DFT results

According to PET-OMat-S (machine-learned potential), a nanosheet of germanium monosulfide (biaxial in-plane strain ε = -0.5%) has a minimum optical phonon frequency ω_min at the Γ point (imaginary modes negative) of 86.91 1/cm. At the PBEsol level, WMoO6 [P4/mmm] (at 15 GPa) shows a volumetric strain of -5.550 %. According to PET-MAD-S 1.6 (machine-learned potential), hexagonal MoMg2N2I [P-6m2] (remark: doubtful: it relaxed to a cell whose proportions differ from the given one's by over 8%) has a minimum optical phonon frequency ω_min at the Γ point (imaginary modes negative) of -43.55 1/cm. According to PET-OMAD-S (machine-learned potential), trigonal titanium dioxide [P3_221] (biaxially strained by +0.8% in the (0001) plane) has an atomic volume of 19.7 A^3/atom. In experiments on unstrained TiO2 (P42/mnm), the volume is 10.39 Å³/atom (diffraction).